Computed values

trigonal WMoSeTe3 [P3m1], 3 GPa; HSE06@PBE; computed minimum direct band gap: 1.385 eV
NaCl-type zinc(II) sulfide; DFT (LDA) (remark: doubtful: it includes the strain energy of another functional's geometry); energy relative to the P63mc (form 1) phase: 273.8 meV per atom
trigonal Cu2GaAlO4 [P-3m1]; AM05; V/N: 10 A^3/atom
tetragonal TiTaSi2 [P4/mmm]; PET-OMat-S (machine-learned potential); lowest optical phonon frequency at Γ (imaginary shown as negative): -70.63 cm-1
rhombohedral CuGaCr2Se6 [R3]; DFT-PBEsol; a: 6.354 Å; cell length c: 16.54 Å; calculated density: 6.125 g cm⁻³; average distance from each atom to its closest neighbor: 2.412 Å; minimum first-shell distance around Cr: 2.426 Å; longest Cr–X distance (X = first-shell neighbor): 2.515 Å
BaY2Zr [P-6m2]; DFT-PBEsol; V/N: 32 A^3/atom
WAs2 [I4/mmm]; PET-OMAD-S (machine-learned potential); lowest optical phonon frequency at Γ (imaginary shown as negative): 134.9 cm-1
tetragonal WMoC [I-4m2], uniaxially strained by +1.6% along [110]; DFT-PBEsol; average transverse strain: -0.447 %
cubic zirconium oxide [Fm-3m]; HSE06@PBE; computed minimum direct band gap: 5.740 eV [expt.: ZrO2 (monoclinic, P21/c): smallest direct gap 5.3 eV (electron energy loss spectroscopy)]
orthorhombic Cs2TaNbO6 [Pmm2], under biaxial strain of -1.2% in the (001) plane; HSE06@PBE; computed minimum direct band gap: 4.204 eV
orthorhombic CaBaSn2O6 [Amm2], 8 GPa; DFT-PBE; a: 4.095 Å; b: 8.003 Å; cell length c: 8.153 Å; calculated density: 6.350 g cm⁻³; average distance from each atom to its closest neighbor: 2.144 Å; average nearest-neighbor distance at the 8-coordinate Ba site: 2.765 Å
trigonal AgInPCl [P3m1], under biaxial strain of +3% in the (10-10) plane; revPBE (remark: without LO-TO splitting); maximum zone-center phonon frequency (no LO-TO splitting): 303 cm-1
B1 chromium mononitride; DFT-PBEsol (remark: not the ground state); V/N: 8 A^3/atom [expt.: volume 8.92 Å³/atom (diffraction)]
AlBNSb [Cm]; DFT-r2SCAN; electronic density of states near the Fermi level (within about 0.2 eV): 0.204 states/eV per atom
NaNbOH3 [P-1]; PET-OMat-S (machine-learned potential); V/N: 12 A^3/atom
monoclinic In8P3As5 [Pm], under biaxial strain of -2% in the (001) plane; GFN1-xTB (tight binding); strain energy: 6.409 meV per atom; half-trace of the in-plane stress tensor (compression negative): -1.883 GPa
SnSi7C8 [Cm], at 6 GPa; HSE06@PBE; computed minimum direct band gap: 2.591 eV
rhombohedral ZrGe5N8 [R-3m]; DFT-PBEsol; computed minimum direct band gap: 0.986 eV
hcp elemental silver; GFN1-xTB (tight binding); shear modulus (VRH average): 24.92 GPa; E_Hill: 69.63 GPa; stiffness matrix element C11: 147.0 GPa; stiffness matrix element C12: 103.3 GPa; stiffness matrix element C13: 89.25 GPa; stiffness matrix element C33: 158.8 GPa [expt.: Ag (Fm-3m): shear modulus 29 GPa (polycrystal, cast block, average over directions, torsion), Young's modulus 75.8 GPa (298 K)]
rhombohedral Ru2CoNi2Si10 [R3m]; DFT (LDA); electronic density of states near the Fermi level (within about 0.4 eV): 0.344 states/eV per atom
rhombohedral GaAlAsSb [R3m], under biaxial strain of -2% in the (10-10) plane; DFT-PBEsol; lowest optical phonon frequency at Γ (imaginary shown as negative): 46.51 cm-1
hexagonal KGe3VO9 [P-6c2]; PBE+U; maximum local spin moment: 0.000 μ_B
monoclinic Al4B3P7 [Cm]; RPBE; computed VBM–CBM gap: 0.9 eV
rhombohedral LiCo7O8 [R-3m]; AM05; maximum local spin moment: 2.470 μ_B
rhombohedral InGa2AlSb4 [R3m], under biaxial strain of +3% in the (0001) plane; DFT-r2SCAN; strain energy: 17.79 meV per atom; half-trace of the in-plane stress tensor (compression negative): 2.983 GPa
BiSb5Te9, atomically thin sheet, uniaxial strain of +0.5% parallel to the shortest primitive vector; HSE06@PBE; electron affinity: 4.2 eV
orthorhombic HfZr2NbN4 [Cmmm]; PET-OMAD-S (machine-learned potential); lowest optical phonon frequency at Γ (imaginary shown as negative): 64.93 cm-1
orthorhombic Sn2SSe [Pmm2], uniaxially strained by -0.5% along [010]; r2SCAN+rVV10; strain energy: 0.309 meV per atom; tension-positive uniaxial stress: -0.723 GPa
Ta3V8W [R3m]; DFT-PBE; computed VBM–CBM gap: 0.0 eV
monoclinic Sc3Ga2N5 [C2/m]; DFT-PBE; ΔEf: -1.1 eV atom⁻¹
TaNbCN [P3m1], -1.2% biaxial strain in the (0001) plane; DFT-PBEsol; electronic density of states near the Fermi level (within about 0.2 eV): 0.368 states/eV per atom; average vF: 4.697 10⁵ m/s; strain energy: 6.881 meV per atom; half-trace of the in-plane stress tensor (compression negative): -8.933 GPa
NaCl-type tin monoarsenide; revTPSS; V/N: 23 A^3/atom